DFT results

Within r2SCAN meta-GGA, orthorhombic Ta₄Pd₃Pt (Fmm2) is found to have a computed band gap of 0.00 eV.
rhombohedral In₄B₃N₆P (R3m) was studied in HSE06 hybrid DFT, where its computed band gap equals 0.41 eV.
monoclinic C₁₀H₁₀Br₄N₂Pt (C2/m) was studied in HISS, where its computed band gap equals 2.27 eV.
hexagonal InGaS₃ (P6₁) ([0001] axis strained uniaxially by -1.5%) was studied in HSE12s, where its computed band gap equals 3.32 eV. In experiments on unstrained InGaS3 (P61), the band gap is 2.73 eV (imaging spectroscopic ellipsometry).
tetragonal LuNiSi (I4₁md) (in the CeNiSi lattice) was studied in OFR2, where its computed band gap equals 0.00 eV.
monoclinic Hf₃S₅Se (Cm) was studied in DFT-LDA, where its computed band gap equals 0.77 eV. In the lab, Hf3S5Se (alloy, P-3m1) shows a band gap of 1.73 eV (300 K, optical absorption edge).
Within RS-DDH, monoclinic CsBrI₆ (C2/m) is found to have a computed band gap of 1.87 eV.
Within HSE06 hybrid DFT, triclinic CuAgCdGeSe₂Te₂ (P1) is found to have a computed band gap of 0.69 eV.
monoclinic AgZnSbSe₂ (P2₁/m) was studied in DFT (PBEsol), where its computed band gap equals 0.00 eV.
cubic La₂ScAlSe₆ (Fm-3m) was studied in HSE06 hybrid DFT, where its computed band gap equals 1.25 eV.
Within DFT (PBEsol), Gd3SnC (Pm-3m) (on the lattice of Gd3SnO) is found to have a computed band gap of 0.00 eV.
orthorhombic Ba₃SrO₄ (Cmmm) was studied in TPSS, where its computed band gap equals 2.12 eV.
Within HSE06+D3(BJ), SbSe2 (R-3m) is found to have a computed band gap of 0.00 eV.
ramsdellite TiO₂ (Pnma) ([001] axis strained uniaxially by +2.4%) was studied in SCAN0, where its computed band gap equals 5.20 eV. Experimentally, unstrained TiO2 (anatase, I41/amd) has a band gap of 3.2 eV (bulk).
tetragonal FePt₃ (I4/mmm) ((001)-plane biaxial strain: +0.75%) was studied in DFT-LDA, where its computed band gap equals 0.00 eV.
trigonal ScAl₆BP₈ (P3m1) was studied in HSE06 hybrid DFT, where its computed band gap equals 1.49 eV.
Within TM, trigonal Zr₃S₃Se₂Te (P3m1) is found to have a computed band gap of 0.00 eV.
Within OFR2, cubic TiPdGe (F-43m) is found to have a computed band gap of 0.72 eV.
trigonal HfTi₃Si₂C₆ (P3m1) was studied in HSE06 hybrid DFT, where its computed band gap equals 1.42 eV.
Within DFT (PBEsol), Sr2FeAsO6 (I4/m) (spins alternating (110) planes) is found to have a computed band gap of 0.38 eV.
monoclinic Ca₂ScAgS₄ (P2/m) ([100] axis strained uniaxially by +2.4%) was studied in HSE03, where its computed band gap equals 1.33 eV.
Within HSE06 hybrid DFT, rhombohedral Hg₄SnSe₂Te₃ (R-3m) is found to have a computed band gap of 0.00 eV.
Within HSE06 hybrid DFT, rhombohedral Lu₄Co₂NiZn (R-3m) is found to have a computed band gap of 0.00 eV.
monoclinic NaSbS₂ (C2/m) ((001) plane strained biaxially by +3%, remaining dimensions unchanged) was studied in HSE06@PBE, where its computed band gap equals 0.92 eV. In the lab, unstrained NaSbS2 (monoclinic, C2/c) shows a band gap of 1.73 eV (powder, 300 K, UV-Vis diffuse reflectance).
Within DFT-LDA, monoclinic C₆H₁₀F₆N₂Si (P2/c) is found to have a computed band gap of 4.39 eV.
3R-ScCuO₂ ((0001)-plane biaxial strain: +3%) was studied in HSE06 hybrid DFT, where its computed band gap equals 3.64 eV. Experimentally, unstrained ScCuO2 (3-layer polytype, R-3m) has an optical gap of 3.88 eV (powder, UV-vis absorption spectra).
Within DFT (PBEsol), trigonal In₄NP₂Sb (P3m1) (P3m1 atomic arrangement with 40% mixed pairs) is found to have a computed band gap of 0.00 eV.
rhombohedral Y₄N₃ (R-3m) (external pressure of 16 GPa) was studied in r2SCAN meta-GGA, where its computed band gap equals 0.00 eV.
orthorhombic Ge₂Si₂C (Imm2) ((100) plane strained biaxially by -3.6%, remaining dimensions unchanged) was studied in GFN1-xTB (tight binding), where its computed band gap equals 0.00 eV.
Within HSE06 hybrid DFT, monoclinic Pb₂Sn₂HgS₅ (Cm) (Cm atomic arrangement with 62% mixed pairs) is found to have a computed band gap of 1.08 eV.
monoclinic CuTiS₃ (P2₁/m) was studied in HSE06 hybrid DFT, where its computed band gap equals 0.00 eV.
Within DFT (PBEsol), MoCrIr6 (P4/mmm) (-3% uniaxial strain along [100]) is found to have a computed band gap of 0.00 eV.